| formula | space group | case | theory | remark | result | expt. |
|---|---|---|---|---|---|---|
| zinc blende indium phosphide | - | -2% equibiaxial strain in (110) | GFN1-xTB (tight binding) | - | volume 26.1 Å³ per atom | unstrained InP (F-43m): volume = 25.41 Å³/atom (diffraction) |
| AlGa<sub>6</sub>AsSb<sub>6</sub> | No. 44 | - | optB86b-vdW | doubtful: the gap is so narrow that the bands may be crossed or inverted | calculated band gap 0.05 eV | - |
| titanium dioxide-B | - | - | RS-DDH | - | calculated smallest direct gap 4.782 eV | TiO2 (anatase, I41/amd): smallest direct gap = 3.98 eV (experiment quoted from earlier work) |
| hexagonal gadolinium oxide | - | -3.6% equibiaxial strain in (10-10) | rigid-ion Morse (force field) | without LO-TO splitting | top optical phonon 494 cm⁻¹ | unstrained Gd2O3 (Ia-3): highest zone-centre phonon = 569 cm⁻¹ (powder, Raman) |